Q: What does r²SCAN give for In4Al3PAs6 (R3m)?
A: The lattice constant a is 4.162 Å, the lattice constant c is 71.65 Å, the density is 4.731 g/cm³ and the mean distance to the nearest neighbour is 2.510 Å.

Q: What does r²SCAN give for ZnSiN2 (zinc silicon nitride) (I-42d)?
A: The lattice constant a is 4.444 Å, the lattice constant c is 8.300 Å, the density is 4.923 g/cm³, the mean distance to the nearest neighbour is 1.820 Å, the shortest distance from N to its first shell of neighbours is 1.746 Å and the longest distance from N to its first shell of neighbours is 1.746 Å.

Q: What does rev-vdW-DF2 give for AsSeCl (P3m1)?
A: The lattice constant a is 3.727 Å, the lattice constant c is 5.993 Å, the density is 4.362 g/cm³ and the mean distance to the nearest neighbour is 2.650 Å.

Task: estimate the r²SCAN result for ZrRuNiIn (F-43m).
Answer: lattice constant a 6.381 Å, density 9.350 g/cm³ and mean distance to the nearest neighbour 2.763 Å

As measured, Ni3Sn4 (C2/m) has a = 12.214, b = 4.06, c = 5.219 Å (diffraction, on the paper's own axes). As measured, Ni3Sn4 (C2/m) at ambient pressure has a density of 8.65 g/cm³ (298 K).
Task: estimate the r²SCAN result for Ni3Sn4 (C2/m) (at a pressure of 20 GPa).
Answer: lattice constant a 11.65 Å, lattice constant b 3.886 Å, lattice constant c 5.013 Å, density 9.911 g/cm³, mean distance to the nearest neighbour 2.482 Å and shortest distance from Ni to its first shell of neighbours 2.435 Å

Task: estimate the r²SCAN result for VCu3 (P4/mmm).
Answer: lattice constant a 2.510 Å, lattice constant c 7.537 Å, density 8.450 g/cm³, mean distance to the nearest neighbour 2.510 Å and mean distance from Cu to its 12 nearest neighbours 2.550 Å

Task: estimate the r²SCAN+D3(BJ) result for Hf2PtSe3STe2 (Cm) (+3% (001) biaxial strain).
Answer: lattice constant a 19.58 Å, lattice constant b 3.909 Å, lattice constant c 6.175 Å, density 7.567 g/cm³, mean distance to the nearest neighbour 2.597 Å and shortest distance from Te to its first shell of neighbours 2.689 Å

Q: What does r²SCAN+D3(BJ) give for InBr2I (P-1) (at 2 GPa)?
A: The lattice constant a is 7.077 Å, the lattice constant b is 6.745 Å, the lattice constant c is 7.407 Å, the density is 5.151 g/cm³, the mean distance to the nearest neighbour is 2.563 Å and the mean distance from the In site to its 2 nearest neighbours is 2.521 Å.

Q: What does HSE06 give for Cd2Zn4S3Se3 (P3m1)?
A: The lattice constant a is 4.017 Å, the lattice constant c is 20.02 Å, the density is 4.863 g/cm³, the mean distance to the nearest neighbour is 2.438 Å, the shortest distance from Zn to its first shell of neighbours is 2.349 Å and the longest distance from Zn to its first shell of neighbours is 2.470 Å.

Q: What does r²SCAN give for Sn2PbSi5 (Cm)?
A: The lattice constant a is 13.85 Å, the lattice constant b is 4.166 Å, the lattice constant c is 7.222 Å, the density is 4.726 g/cm³, the mean distance to the nearest neighbour is 2.455 Å and the β of the conventional cell is 99.45 °.

Task: estimate the r²SCAN result for Ta2Nb3VC3 (P3m1).
Answer: lattice constant a 3.093 Å, lattice constant c 14.65 Å, density 9.948 g/cm³ and mean distance to the nearest neighbour 2.161 Å

In the lab, Ag2ZnSiS4 (monoclinic, Pc) shows a density of 4.366 g/cm³ (calculated from X-ray cell).
Q: What does r²SCAN give for stannite Ag2ZnSiS4?
A: The lattice constant a is 5.254 Å, the lattice constant c is 12.03 Å, the density is 4.373 g/cm³ and the mean distance to the nearest neighbour is 2.271 Å.